Simulation summary

MACE-MPA-0 (machine-learned potential) run on HfNbPd (P4/nmm) finished: bulk modulus = 135 GPa
MACE-MPA-0 (machine-learned potential) run on Ti6InSb2 (P-62m, #189), (10-10) surface, 18.8 Å film finished: surface energy = 1.36 J/m2
DFT-r2SCAN run on ScGeSbSe4 (R3m, #160), neutral Se monovacancy (next to 3 Ge), 28-atom cell finished: density of states within about 0.4 eV of the Fermi level = 0.353 states/eV per atom
DFT (LDA) run on Ca2Mg3La (P4/mmm, #123), (101) surface, 11.1 Å film finished: density of states within about 0.2 eV of the Fermi level = 1.102 states/eV per atom
vdW-DF2 run on Ag7Cu2 (R-3), (0001) surface, 13.6 Å film (remark: doubtful: it includes the strain energy of another functional's geometry) finished: surface energy = 0.57 J/m2
MS0 run on ScHfP2 (R-3m, #166) finished: density of states within about 0.2 eV of the Fermi level = 0.333 states/eV per atom, mean Fermi velocity = 7.152 10⁵ m/s
DFT-HSE06 run on Sn2MgO3 (Pmn2_1, #31) finished: calculated band gap = 2.02 eV
DFT-HSE06 run on Nb8Ge (Fmmm) finished: calculated band gap = 0.00 eV
DFT-r2SCAN run on TiMoGe4 (C2/m, #12) finished: lattice constant a = 8.993 Å, lattice constant b = 3.309 Å, lattice constant c = 6.721 Å
MS-PBEl run on HfZr3Ir4Sn4 (Pm) (remark: doubtful: it includes the strain energy of another functional's geometry) finished: energy of mixing from HfIrSn and ZrIrSn in the Pnma structure = 0.420 meV/atom
DFT (LDA) run on LiSrBi (Pnma), (100) surface, 16.2 Å film finished: electron affinity = 3.44 eV
DFT-HSE06 run on ScRu4Sn6 (I-42m, #121), (001) surface, 14.6 Å film (remark: doubtful: it includes the strain energy of another functional's geometry) finished: surface energy = 1.62 J/m2
HSE06+D3(BJ) run on tantalum diselenide (P-6m2, #187) finished: calculated band gap = 0.00 eV; vs observed: TaSe2 (P63/mmc): band gap = 0 eV (a metal, no gap)
DFT-r2SCAN run on Si4Ge3Sn (Cmm2, #35), neutral Ge monovacancy (next to 1 Ge, 2 Si and 1 Sn), 32-atom cell, from the pure elements finished: defect formation energy = 2.56 eV
GAM run on Ti2VMo2 (R-3m, #166), (0001) surface, 18.0 Å film finished: work function = 3.35 eV
DFT-PBEsol run on LaCuIn (P-62m, #189) finished: density of states within about 0.2 eV of the Fermi level = 0.668 states/eV per atom, shear modulus (Hill average) = 27.32 GPa, Young's modulus (Hill average) = 72.35 GPa, elastic constant C11 = 97.46 GPa, elastic constant C12 = 34.76 GPa, elastic constant C13 = 69.68 GPa
DFT-r2SCAN run on Sc4InGeC2 (P-6m2, #187) finished: lattice constant a = 3.334 Å, lattice constant c = 14.63 Å
GAM run on Hf2Ta2S5Se3 (P3m1, #156), neutral Se-on-S antisite defect (site 5 of 5), 36-atom cell, from the pure elements (remark: doubtful: it includes the strain energy of another functional's geometry) finished: defect formation energy = 0.37 eV
r²SCAN+SOC run on Tl2InBiBr6 (R3, #146), Te-for-Br substitution (site 2 of 2), 1 in 18 finished: substitution energy = 1.47 eV
DFT-HSE06 run on Ba8Rh3Ag (R-3m, #166), neutral Ba interstitial, 24-atom cell, from the pure elements (remark: doubtful: it includes the strain energy of another functional's geometry) finished: defect formation energy = 1.22 eV
DFT-r2SCAN run on CaAgAsO4 (I-4), (100) surface, 5.6 Å film finished: electron affinity = 3.42 eV
SCAN+rVV10 run on V3S4 (P63/m), Br substituting for S (4-fold site), 6.25% Br finished: density of states within about 0.4 eV of the Fermi level = 0.440 states/eV per atom
DFT-r2SCAN run on MgCd2S2Te (Cm) finished: volume = 27.6 Å³/atom
DFT-HSE06 run on InGaAl2N4 (Amm2, #38), As-for-N substitution (next to 2 Al and 2 Ga), 1 in 32 finished: substitution energy = 2.00 eV